First-principles data

Eu3BN2Br3 [R-3m]; r²SCAN (remark: the magnetic order is undecided); net magnetic moment μ: 2.3 Bohr magnetons per atom
Ca2FeO4 [P21/c, no. 14]; r2SCAN+U; theoretical density: 3.97 g cm⁻³; energy relative to the most stable decomposition products: -2 meV per atom
Cs2MgSi4 [F-43m, no. 216]; r²SCAN; atomic volume: 31 A^3/atom
CaIr4Be2Zn2 [I4/mmm, no. 139]; r²SCAN; atomic volume: 15 A^3/atom
TaFe4As2 [P42/mnm, no. 136]; r²SCAN; formation enthalpy: 0.0 eV atom⁻¹
Sc2FeAlSi [C2/m, no. 12]; r²SCAN; atomic volume: 18 A^3/atom
K2V2Br5F [P21, no. 4]; r²SCAN; formation enthalpy: -1.8 eV atom⁻¹
MgFe2F6 [Cmmm, no. 65]; r2SCAN+U; net magnetic moment μ: 0.4 Bohr magnetons per atom
BiCuCl4 [I41/a, no. 88]; r²SCAN; shear modulus G: 15 GPa; Young's modulus E: 42 GPa
BaSrPdH6 [Aea2, no. 41]; r²SCAN; atomic volume: 13 A^3/atom
KNbS2 [R-3m]; r2SCAN+rVV10; atomic volume: 20 A^3/atom; vs measured: KNbS2 (P63/mmc): volume = 19.65 Å³/atom (diffraction)
Yb2PI [R-3m, no. 166]; r²SCAN; atomic volume: 28 A^3/atom
TlBiHf2O6 [R3, no. 146]; r2SCANh; formation enthalpy: -2.6 eV atom⁻¹
LaZrSi [P4/nmm, no. 129]; r²SCAN; atomic volume: 25 A^3/atom
Mn4FeCo7Si4 [P-43m]; r²SCAN; theoretical density: 7.66 g cm⁻³; energy relative to the most stable decomposition products: 22 meV per atom; cohesive energy per atom: 4.77 eV atom⁻¹; DOS(E_F): 0.37 per eV per atom
LiN2 [P63/mmc, no. 194]; r²SCAN; theoretical density: 2.06 g cm⁻³; energy relative to the most stable decomposition products: -21 meV per atom; cohesive energy per atom: 4.00 eV atom⁻¹; DOS(E_F): 0.35 per eV per atom
Tl2CdO2 [P-3m1]; r2SCAN+rVV10; atomic volume: 18 A^3/atom
ordered AgBr0.5Cl0.5 [R-3m, no. 166]; HSE; atomic volume: 23 A^3/atom
ScW2CoB4 [Immm, no. 71]; GGA-PBE; atomic volume: 11 A^3/atom
Hf2Ag7 [I4/mmm, no. 139]; r²SCAN; formation enthalpy: 0.0 eV atom⁻¹
FeSBr [Pca21, no. 29]; r2SCAN+rVV10; calculated electronic band gap: 0.9 eV
SbAs2Te3I3 [C2/m]; r2SCAN+rVV10; net magnetic moment μ: 0.0 Bohr magnetons per atom
Li3NiCoMnO6 [C2, no. 5]; r2SCAN+U; transport spin polarization for the optimal current direction: 0.0 %; largest altermagnetic splitting between spin-up and spin-down bands: 0.00 eV; avg. altermagnetic splitting ΔE_avg: 0.000 eV
CsPbBiBr6 [P312, no. 149]; r2SCAN+rVV10; net magnetic moment μ: 0.0 Bohr magnetons per atom